[HISS] B1 PbSe, Be_Pb defect, 1 in every 16 substituted: computed width of the largest electronic gap close to EF = 0.861 eV, computed HOMO-LUMO energy gap ΔEHL = 0.861 eV [experiment: undoped PbSe (Fm-3m): band gap = 0.26 eV (295 K, optical absorption edge)]
[DFT-HSE06] TiO [P-62m], La substituting for Ti (6-fold site), 1 in 18: average DOS within approximately ±0.4 eV of the Fermi level = 0.098 states/eV per atom
[HSE06+D3(BJ)] W3MoS7Te [P3m1], Se substituting for Te, 1 in 4: computed width of the largest electronic gap close to EF = 0.884 eV, computed HOMO-LUMO energy gap ΔEHL = 0.884 eV
[DFT-r2SCAN] monoclinic WAs2 [C2/m], vanadium on the W site, 1 in every 12 substituted: a = 9.078 Å, unit-cell edge length b = 3.345 Å, unit-cell parameter c = 7.683 Å, average bond length at the dopant site (11 nearest neighbors) = 2.781 Å, change in cell volume per atom = -0.489 %
[DFT-r2SCAN] trigonal Ba2H3I [P-3m1], F_i× defect, 24-atom simulation cell: largest displacement of a host atom = 2.344 Å
[DFT (LDA)] KCuCl2, (11-20) slab, film thickness ~10 Å, plane indexed on the ordered lattice, Rb replacing the outermost K atoms: electron affinity = 2.43 eV
[MS0] trigonal Mg3Cd3Se2Te4 [P3m1], vanadium on the Cd site (site 1 of 3), 1 in every 9 substituted: net spin magnetisation per cell = 3 μB, maximum spin magnetic moment on a single atom = 2.530 μB
[vdW-DF-cx] orthorhombic Ca2LaIr(100) surface [Pnma], 11.3 Å thick: E_vac − EF = 1.86 eV
[DFT-HSE06] monoclinic AgCdGaTe3 [Cm]: computed smallest direct gap = 0.708 eV
[DFT-HSE06] tetragonal Ba5Ag(110) surface [P4/mmm], 8.8 Å thick: average DOS within approximately ±0.2 eV of the Fermi level = 1.199 states/eV per atom
[HISS] rhombohedral Sc2Au4ZnGa(11-20) surface [R-3m], 4.6 Å thick (remark: doubtful: it includes the strain energy of another functional's geometry): E_surf = 1.08 J/m2
[DFT-r2SCAN] trigonal ordered Mg0.5Cd0.5S0.5Se0.5(11-20) surface [P3m1], 4.2 Å thick: electron affinity = 3.38 eV
[DFT-r2SCAN] Heusler Co2MnGa [Fm-3m], Cr substituting for Mn, 1 in 8: substitution energy E_sub = 0.69 eV
[vdW-DF2] orthorhombic Nb2Pd(100) surface [Fmmm], 9.0 Å thick (remark: doubtful: it includes the strain energy of another functional's geometry): E_surf = 1.89 J/m2
[DFT (LDA)] YbSi3 [I4/mmm], neutral B interstitial, 64-atom cell, Yb-rich (remark: doubtful: it includes the strain energy of another functional's geometry): E_f = 1.58 eV
[r²SCAN+rVV10] tetragonal BaCaMn2O5 [P4/mmm], Ca_Mn× defect, 36-atom simulation cell, with respect to the elemental phases (remark: not the ground state; doubtful: it includes the strain energy of another functional's geometry): E_f = -1.09 eV
[HISS] tetragonal Y8Sn5Bi [I-4]: average DOS within approximately ±0.4 eV of the Fermi level = 0.603 states/eV per atom
[r²SCAN+rVV10] monoclinic SrAgBiSe3 [P2_1/m], Sn_Bi defect, 1 in every 4 substituted: substitution energy E_sub = 0.44 eV
[DFT-PBEsol] monoclinic Nb6Mo5Al [C2/m], v_Mo× defect (site 3 of 3), 24-atom simulation cell: average DOS within approximately ±0.4 eV of the Fermi level = 0.725 states/eV per atom
[DFT-PBEsol] monoclinic Cd2Al8Sb2AsP5Se2 [Pm]: formation enthalpy = -0.42 eV/atom
[HSE12s] Nb2Co7, (001) film, about 12 Å thick: total magnetic moment per atom = 1.44 μ_B/atom
[r²SCAN+rVV10] orthorhombic Sc2LiAlGa [Pmc2_1]: computed energy band gap = 0.00 eV
[DFT-r2SCAN] hexagonal MgPbSSe [P-6m2]: formation enthalpy = -1.03 eV/atom
[DFT-HSE06] tetragonal SrMg2PtGe [I4mm]: average DOS within approximately ±0.2 eV of the Fermi level = 0.327 states/eV per atom